MgMnS2 (space group Pbcn), element: Mn / r2SCAN+U+V / average linear-response Hubbard U (r2SCAN): 5.07 eV / average metal–ligand intersite Hubbard V from linear response (r2SCAN): 0.22 eV
OsAsTe (space group P2$_{1}$/c) / DFT-r2SCAN / average volume per atom: 20 Å³/atom
ZnCa$_{3}$S$_{3}$Br$_{2}$ (space group P3m1) / DFT-r2SCAN / density: 3.15 g/cc / formation energy ΔE$_{cp}$ relative to the most competing phases: 116 meV/atom / cohesive energy of the solid: 4.11 eV atom⁻¹
AgMnS$_{2}$O$_{8}$ (space group P-1) / r2SCAN+U / average volume per atom: 13 Å³/atom
Tl$_{3}$Zr$_{5}$ (space group I4/mcm), non-spin-polarized / DFT-r2SCAN / elastic shear modulus: 46 GPa / elastic modulus: 122 GPa
Ba$_{3}$As$_{2}$O$_{8}$ (space group R-3m), gap: HSE06, wavelength: 589, thickness: 500 / an independent-particle absorption spectrum (r2SCAN, shifted to HSE06's gap) / calculated optical absorption edge minus bandgap: 0.33 eV / difference in optical absorption threshold between polarizations: 0.00 eV / optical absorption coefficient α at 589 nm: 0.00 per μm / photovoltaic efficiency limit for an absorber thickness of 500 nm: 0.0 % / 589 nm refractive index: 1.81 / birefringence (λ = 589 nm): 0.013
Nb$_{3}$Ta$_{2}$Ba$_{2}$O$_{9}$ (space group P4/mmm) / DFT-r2SCAN / density: 8.28 g/cc / formation energy ΔE$_{cp}$ relative to the most competing phases: 23 meV/atom / cohesive energy of the solid: 6.87 eV atom⁻¹ / density of states at the Fermi level: 0.15 per eV per atom
K$_{2}$CsAs (space group Fm-3m) / r2SCAN+rVV10 / elastic shear modulus: 10.9 GPa / elastic modulus: 27.2 GPa
ZrCaN$_{2}$ (space group R-3m) / r2SCAN, Reuss's bound at 300 K / r2SCAN Reuss-averaged bulk modulus at 300 K: 167.4 GPa
Be$_{2}$Mn$_{5}$CN (space group Pmm2) / r2SCAN+rVV10 / average volume per atom: 11 Å³/atom
Sr (space group Fm-3m) / DFT-r2SCAN / formation enthalpy: 0.0 eV atom⁻¹
Hf$_{2}$BiTlO$_{6}$ (space group R3) / DFT-r2SCAN / formation enthalpy: -2.6 eV atom⁻¹
Lu3Cu4Si4 (space group Immm) / DFT-r2SCAN / density: 8.51 g/cc / formation energy ΔE$_{cp}$ relative to the most competing phases: -23 meV/atom / cohesive energy of the solid: 4.95 eV atom⁻¹ / density of states at the Fermi level: 0.20 per eV per atom
Li3NiGa2 (space group P3m1) / DFT-r2SCAN / density: 4.69 g/cc / formation energy ΔE$_{cp}$ relative to the most competing phases: 42 meV/atom / cohesive energy of the solid: 2.80 eV atom⁻¹ / density of states at the Fermi level: 0.28 per eV per atom
GdNaRb$_{2}$Cl$_{6}$ (space group P2$_{1}$/c) / r2SCAN+rVV10 / average volume per atom: 29 Å³/atom
27R-SiC (space group R3m) / DFT-PBE / calculated lowest direct bandgap: 3.53 eV; vs expt.: SiC (3C, F-43m): smallest direct gap = 6.0 eV (298 K)
PtLaP (space group P6$_{3}$/mmc) / the RPA on formation and cohesion (on PBEsol's orbitals) / formation energy in the random phase approximation: -1.41 eV atom⁻¹
beta-AgI (space group P63mc) / DFT-HSE06 / calculated lowest direct bandgap: 2.53 eV; vs expt.: band gap = 2.8 eV
Ca$_{2}$C$_{3}$ (space group P2$_{1}$/c) / DFT-r2SCAN / average volume per atom: 15 Å³/atom
Ba$_{2}$Si (space group Pnma) / r2SCAN+rVV10 / density: 4.44 g/cc / formation energy ΔE$_{cp}$ relative to the most competing phases: -40 meV/atom / cohesive energy of the solid: 3.56 eV atom⁻¹
LiCaP (space group F-43m) / LAK / density: 2.26 g/cc / formation energy ΔE$_{cp}$ relative to the most competing phases: 244 meV/atom
AsTe (space group P2$_{1}$/c) / vdW-DF-cx / magnetic moment: 0.0 Bohr magnetons per atom
HgMgCeLi (space group F-43m) / DFT-r2SCAN / formation enthalpy: -0.2 eV atom⁻¹
Fe$_{2}$Ca$_{3}$O$_{5}$Br$_{2}$ (space group Cmmm) / r2SCAN+rVV10 / magnetic moment: 0.0 Bohr magnetons per atom
Be$_{2}$Pt$_{2}$Y (space group Fddd) / DFT-r2SCAN / density: 10.25 g/cc / cohesive energy of the solid: 5.54 eV atom⁻¹ / density of states at the Fermi level: 0.356 per eV per atom
Ag2Cu7O8 (space group Pmmm) / DFT-r2SCAN / formation enthalpy: -0.6 eV atom⁻¹
MnSrO$_{3}$ (space group C222$_{1}$) / DFT-r2SCAN / formation enthalpy: -2.6 eV atom⁻¹
CaSiO$_{6}$H$_{6}$ (space group R3), compare: mixture / DFT-PBE / band-gap energy calculated with the Perdew–Burke–Ernzerhof functional: 4.70 eV
TbNiGa (space group P-62m) / DFT-PBE / average volume per atom: 18 Å³/atom
CuYbSrS$_{3}$ (space group Cmcm) / DFT-r2SCAN / density: 5.42 g/cc / formation energy ΔE$_{cp}$ relative to the most competing phases: -33 meV/atom / cohesive energy of the solid: 4.58 eV atom⁻¹
CuMn7O12 (space group Imm2) / DFT-r2SCAN / density: 5.51 g/cc / formation energy ΔE$_{cp}$ relative to the most competing phases: 66 meV/atom / cohesive energy of the solid: 4.91 eV atom⁻¹ / density of states at the Fermi level: 0.20 per eV per atom
Sr$_{3}$Br$_{2}$F$_{4}$ (space group I4/mmm) / DFT-HSE06 / magnetic moment: 0.0 Bohr magnetons per atom